Compound & Space group & Case & expt. & Functional & Result \\
\hline
Ag4SbSn & P4/mmm, tetragonal & - & - & r2SCAN & lattice parameter a 3.771 Å; cell parameter along the c axis 8.596 Å; theoretical density 9.126 g/cm^3; ⟨d_NN⟩ 2.850 Å \\
Al3GaSb2Bi2 & Fmm2 & - & - & HSE06 & lattice parameter a 8.841 Å; lattice parameter b 8.841 Å; cell parameter along the c axis 12.52 Å; theoretical density 5.512 g/cm^3; ⟨d_NN⟩ 2.695 Å; smallest first-neighbour distance of aluminum 2.685 Å \\
AsGa2P & P3m1, trigonal & - & - & r2SCAN & lattice parameter a 3.917 Å; cell parameter along the c axis 6.463 Å; theoretical density 4.745 g/cm^3; ⟨d_NN⟩ 2.388 Å \\
CrB-type SiY & - & -3% uniaxial deformation along [010] & SiY (Cmcm): a = 4.25 Å (on the paper's own axes); unstrained SiY (BCr type, Cmcm): density = 4.54 g/cm³ & r2SCAN & lattice parameter a 4.318 Å; lattice parameter b 10.25 Å; cell parameter along the c axis 3.844 Å; theoretical density 4.568 g/cm^3; ⟨d_NN⟩ 2.693 Å; smallest first-neighbour distance of yttrium 2.907 Å \\
BaBi4Cs4Sr3 & I-42m, tetragonal & -0.8% biaxial strain parallel to (001) & - & HSE06 & lattice parameter a 8.241 Å; cell parameter along the c axis 18.22 Å; theoretical density 4.746 g/cm^3; ⟨d_NN⟩ 3.578 Å; smallest first-neighbour distance of barium 3.491 Å; longest center-to-vertex distance in the Ba coordination polyhedron 3.491 Å \\
chalcopyrite GeMgP2 & - & - & GeMgP2 (sphalerite, F-43m): density = 2.92 g/cm³ (298 K, X-ray) & r2SCAN & lattice parameter a 5.765 Å; cell parameter along the c axis 10.62 Å; theoretical density 2.991 g/cm^3; ⟨d_NN⟩ 2.384 Å; smallest first-neighbour distance of magnesium 2.540 Å; longest center-to-vertex distance in the Mg coordination polyhedron 2.540 Å \\
Ca4Pt & Pm-3m & - & - & r2SCAN & lattice parameter a 5.656 Å; theoretical density 3.262 g/cm^3; ⟨d_NN⟩ 3.062 Å; mean interatomic distance between platinum and its 6 nearest neighbouring atoms 2.828 Å \\
AgGaSe2 & P-4m2, tetragonal & +0.8% uniaxial deformation along [110] & unstrained AgGaSe2 (chalcopyrite, I-42d): density = 5.84 g/cm³ (X-ray) & r2SCAN & lattice parameter a 3.960 Å; cell parameter along the c axis 6.339 Å; theoretical density 5.606 g/cm^3; ⟨d_NN⟩ 2.489 Å; smallest first-neighbour distance of silver 2.638 Å; longest center-to-vertex distance in the Ag coordination polyhedron 2.638 Å \\
BaP2S8Ti & P-3, trigonal & +4.5% biaxial strain parallel to (0001) & - & r2SCAN & lattice parameter a 6.233 Å; cell parameter along the c axis 8.416 Å; theoretical density 2.953 g/cm^3; ⟨d_NN⟩ 2.202 Å; smallest first-neighbour distance of barium 3.456 Å; longest center-to-vertex distance in the Ba coordination polyhedron 3.606 Å \\
Zn2PN3 & Cmc21 & -2% biaxial strain in the (010) plane & Zn2PN3 (Cmc21): a = 9.418, b = 5.44, c = 4.948 Å (powder X-ray diffraction, on the paper's own axes) & r2SCAN & lattice parameter a 9.143 Å; lattice parameter b 5.533 Å; cell parameter along the c axis 4.833 Å; theoretical density 5.537 g/cm^3; ⟨d_NN⟩ 1.744 Å; smallest first-neighbour distance of nitrogen 1.606 Å \\
Sc2C & P-3m1 & +1% biaxial strain in the (0001) plane & - & r2SCAN & lattice parameter a 3.356 Å; cell parameter along the c axis 5.650 Å; theoretical density 3.071 g/cm^3; ⟨d_NN⟩ 2.291 Å; smallest first-neighbour distance of carbon 2.291 Å; longest center-to-vertex distance in the C coordination polyhedron 2.291 Å \\
IrRhTi4 & P4/mmm, tetragonal & - & - & r2SCAN & lattice parameter a 3.055 Å; cell parameter along the c axis 9.788 Å; theoretical density 8.846 g/cm^3; ⟨d_NN⟩ 2.679 Å \\